First-principles data

TiI₄(ads) on C54-TiSi₂(111) (Si-term., 17.6 Ti/nm² preadsorbed) (1.36 nm² of surface per periodic cell) was studied in rev-vdW-DF2 (remark: this method missed its lab check on clean surfaces; an adsorbed state may be short-lived; it may split as it lands), where its adsorption energy, with more negative values meaning stronger binding equals -6.44 eV. cluster of 4 Nb atoms on Ru(0001) (energetically best arrangement flat on the substrate) was studied in r2SCAN+rVV10, where its shortest intracluster Nb–Nb distance equals 3.00 Å, its min. distance to a surface ruthenium atom equals 2.33 Å, its sum of the Bader charges of the cluster atoms equals 2.74 e, its net Hirshfeld spin moment of the cluster equals 0.0 μB and its cluster adhesion energy referenced to the unrelaxed gas-phase cluster in its supported shape (positive means bound) equals 20.42 eV. CCHCHC(ads) → CCHCC(ads) + H(ads) on the Mo(110) surface was studied in rev-vdW-DF2, where its length of the breaking C-H bond in the transition state equals 1.43 Å, its absolute value of the transition-state imaginary frequency, frozen slab equals 772 cm-1, its net charge on the adsorbate at the saddle point (Bader partitioning) equals -2.01 e and its zero-point vibrational energy correction to the forward reaction barrier equals -0.14 eV. Co at the Σ5 (210)[001] symmetric tilt grain boundary in fcc Cu (most stable site, one solute atom per 0.86 nm²) was studied in r²SCAN, where its solute-to-nearest-Cu distance for the Co solute equals 2.46 Å, its q_Bader of the Co solute equals 0.24 e, its μ_Hirshfeld(Co solute) equals 1.89 μB and its Voronoi volume of the Co solute equals 12.6 Å^3. Within PBEsol on HSE06 geometries, N on O's site next to N on O's site in α-quartz SiO2 (P3221) (charge -1, spin 1/2, about C1 symmetry, nucleus: Si with 2 N at 1.64 to 1.67 Å and 2 O at 1.65 Å, 1.67 Å from the atom with the most spin) (remark: HSE06, which gave the structure, may spread the hole too far) is found to have an atomic spin population (Voronoi partitioning) of -0.007 electrons. Within r2SCAN+rVV10//rev-vdW-DF2, the elementary step Al(C₂H₅)₃* → Al(C₂H₅)₂* + C₂H₅* on Al₃Sc(111) with mixed Al/Sc termination (remark: the same calculation in rev-vdW-DF2 missed its lab check) is found to have a barrier height from the adsorbed reactant to the transition state of 0.13 eV and a transition-state energy relative to the gas-phase reactant of -1.34 eV. Within RPBE on rescaled rev-vdW-DF2 geometries, substitutional Ti at a lattice site 2.2 Å below the stepped Rh(211) surface (remark: the same calculation in rev-vdW-DF2 missed its lab check on pure metals) is found to have an E_sub (Ti replacing Rh, solid Ti and Rh as references) of -2.65 eV and an energy change on moving the impurity to this site from an equivalent site 4.5 Å below the surface of -0.47 eV. a-In-Ga-O (In:Ga = 1:1) containing an H_i defect (q = -1, hydroxyl, r(O–Ga) = 2.06 Å, r(O–In) = 2.25 Å, r(H···O) = 1.88 Å for the next-nearest O) was studied in r²SCAN (remark: a learned potential made the glass; this method's wavenumbers just missed their lab check), where its harmonic O–H stretch wavenumber equals 3454 cm-1, its O–H bond length equals 0.980 Å and its net atomic charge of H from Bader analysis equals 0.59 e. cyclo[CCCHCHCH] adsorbed on Ni/Si-terminated NiSi(111) precovered with 13.0 Si per nm² (1.16 nm² cell) was studied in rev-vdW-DF2 (remark: this method missed its lab check on clean surfaces), where its formation energy ΔEf with respect to gaseous CH₄ and H₂ equals 5.49 eV. L12 Ni₃Sn was studied in GGA-PBEsol, where its unit-cell edge length a equals 3.677 Å. As measured, it has a = 3.734 Å (single crystal, single-crystal X-ray diffraction). Within r²SCAN, a Ga atom (bonded to 4 O at 1.82 to 1.94 Å) in amorphous 2:3:1 indium-gallium-zinc oxide (defect-free, melt-quenched sample 2) (remark: such values missed their lab check; a learned potential made the glass) is found to have a ⁷¹Ga quadrupole coupling C_Q (eQV_zz/h) of -26.3 MHz and a ηQ of 0.59. Within r2SCAN ΔSCF on r2SCAN+rVV10 geometries, a Si atom (bonded to N and 3 C) of intact adsorbed SiMe3(NMe2) on bare amorphous InGaZnO4 (coverage 0.86 per nm²) (remark: its lab check passed, but had no case like this; one small patch, and a learned potential made the glass) is found to have a Si 2p3/2 binding energy (referenced to the vacuum level of the adsorbate-free surface, calibrated to one measured line) of 106.74 eV.